DFT results

At the r²SCAN level, Al3VZr2 in P63/mmc shows a bulk modulus B_0 of 119 GPa.
According to r²SCAN, As4Sc5Te in Immm has a D_calc of 5.04 g/cm³, an energy above the lowest-energy combination of other phases of 31 meV/atom, a cohesion energy of 4.94 eV/atom and a Fermi-level density of states of 0.21 per eV per atom.
At the r²SCAN level, Co2FeSn2 in Pmma shows a computed band gap of 0.0 eV.
According to r2SCAN+rVV10, B2C2Mg in Pnnm has a computed band gap of 1.5 eV.
At the r²SCAN level, HoPt7 in Fm-3m (remark: 4f levels left out) shows a computed band gap of 0.0 eV.
At the r2SCAN+rVV10 level, CuGa3As2Te2 in P-4m2 shows a particle elongation (Gibbs–Wulff construction) of 1, a Wulff shape flatness of 1.358, a Wulff area fraction of the main facet family of 56 %, a Wulff-shape surface energy Σγ_hkl A_hkl/ΣA_hkl of 0.67 J/m^2, a formation energy of a 5 nm nanoparticle of -0.231 eV/atom and a sphericity Ψ of the equilibrium particle shape of 0.93.
At the r²SCAN level, the (10-11) Al9Co8Ti13 surface in R3m shows a surface energy of 2.2 J/m^2.
According to r2SCAN+rVV10, the (010) CuHg2Te3 surface in Imm2 has a surface energy of 0.3 J/m^2.
According to r²SCAN, ZrTi2S in Cmcm has a D_calc of 5.53 g/cm³, an energy above the lowest-energy combination of other phases of -40 meV/atom and a Fermi-level density of states of 0.63 per eV per atom.
According to r²SCAN, Ca2PbPt2 in C2/c has a shear modulus of 27 GPa and an elastic modulus of 73 GPa.
At the HSE level, Tb2NiMnO6 in P21/c shows a bulk modulus K at the HSE06 level of 196 GPa, a HSE06 shear modulus G of 94 GPa and a HSE06 Young's modulus of 243 GPa.
According to r²SCAN, the (0001) HfK2O3 surface in P63/mcm has a surface energy of 0.7 J/m^2.
At the r²SCAN level, the (331) L21 CuRh2Sn surface shows a surface energy of 1.9 J/m^2.
At the r²SCAN level, CdP2 in Pna21 shows a shear modulus of 30 GPa and an elastic modulus of 78 GPa.
At the r²SCAN level, the (0001) AlFe3Sc2 surface in P63/mmc (remark: on (0001), with the saddle 0.67 eV below the gas) shows a dissociative adsorption barrier of gas-phase H2O (r2SCAN) of 0.00 eV.
According to r²SCAN, CrGe2 in P6222 (treated as non-magnetic) has a V/N of 14 Å³/atom.
According to r²SCAN, Cu4Ge2Y in P42/mnm has a surface energy γ of the lowest-energy face in its most stable termination of 1.22 J/m^2 and a work function ϕ of the energetically favoured termination of the easiest-to-form crystal face of 4.21 eV.
At the r2SCAN+rVV10 level, PrVO4 in P21/c (remark: 4f levels left out) shows a computed band gap of 3.9 eV. When PrVO4 (I41/amd) is measured, the band gap is 3.06 eV (optical absorption).
At the HSEsol level, Sr8Ca15MnSb16 in Cm shows a magnetic moment of 0.1 μB per atom.
At the G0W0 with spin-orbit coupling level, O5SiW in C2/c shows a computed band gap of 4.2 eV.
At the r²SCAN level, the (001) surface of ZrTiB2 in Amm2 shows an adsorption energy of intact NH3 (r²SCAN) of -1.04 eV.
According to r²SCAN, Sc2InS4 in C2/m has a magnetic moment of 0.0 μB per atom.
At the r2SCAN+rVV10 level, the (101) NdPS surface in Pnma shows a surface energy of 0.8 J/m^2.
According to HSEsol, Cd24Mg7PbTe32 in Fmm2 has a D_calc of 5.44 g/cm³ and an energy above the lowest-energy combination of other phases of 15 meV/atom.
At the r²SCAN level, the (0001) Ge2MnO6Zn surface in R3 shows a surface energy of 0.7 J/m^2.
At the r²SCAN level, Ga2MgPd3 in P-3m1 shows a V/N of 15 Å³/atom.
At the r²SCAN level, the (310) surface of MgTi4N5 in I4/m shows a surface energy of 1.4 J/m^2.
According to r2SCAN+rVV10, sulvanite-type Cu3TaS4 in P-43m has a bulk modulus B_0 of 46 GPa.
According to r²SCAN, Zr4Os2C in Fd-3m has a bulk modulus B_0 of 194 GPa.
According to B3LYP, C12Cd11N24Pt in C2/m (remark: the magnetic order is undecided) has a site magnetic moment (max.) of 1.19 μB and a net magnetization of 0.04 T.
According to r²SCAN, D022 TiAl3 in I4/mmm has a D_calc of 3.42 g/cm³, a cohesion energy of 4.30 eV/atom and a Fermi-level density of states of 0.393 per eV per atom. In experiments on it, the density is 3.369 g/cm³ (D0_22).
At the r²SCAN level, the (132) NSiZr3 surface in Cmcm shows a workfunction of 3.5 eV.